Computed values

1. Fe3VO6 in C2: r2SCAN+U volume 10.9 Å³ per atom
2. Ag4SiO4 in I-4m2: r²SCAN volume 19.2 Å³ per atom [measured: Ag4SiO4 (P42/n): volume = 14.75 Å³/atom (diffraction)]
3. orthorhombic YAgMnBr6 (yttrium silver manganese bromide) in Pnn2, orthorhombic: r2SCAN+U+rVV10 volume 28.6 Å³ per atom
4. tetragonal intermetallic Ce6YTh in I4mm, tetragonal, spin polarisation off: r²SCAN volume 27.9 Å³ per atom
5. ilmenite-type MnSnO3: GGA-PBE volume 12.4 Å³ per atom [measured: volume = 12.02 Å³/atom (diffraction)]
6. LiCoMnO4 in Imma: r2SCAN+U volume 9.3 Å³ per atom
7. Cr2F5 in C2/m: GGA-PBE volume 14.7 Å³ per atom [measured: Cr2F5 (C2/c): volume = 12.87 Å³/atom (diffraction)]
8. orthorhombic Sr3Sn2O7 (strontium tin oxide) in Cmcm, orthorhombic: HSE volume 14.1 Å³ per atom [measured: volume = 14.12 Å³/atom (diffraction)]
9. tetragonal La2Ni3Th2O10 (lanthanum nickel thorium oxide) in I4/mmm, tetragonal: r²SCAN volume 12.0 Å³ per atom
10. Cs4TiS4 in P-43m: GGA-PBE volume 38.9 Å³ per atom
11. hexagonal Rb2O (rubidium oxide) in P-6, hexagonal: r²SCAN volume 23.9 Å³ per atom [measured: Rb2O (Fm-3m): volume = 25.52 Å³/atom (diffraction)]
12. monoclinic Cu3Be2B2S7 in C2, monoclinic: GGA-PBE volume 14.9 Å³ per atom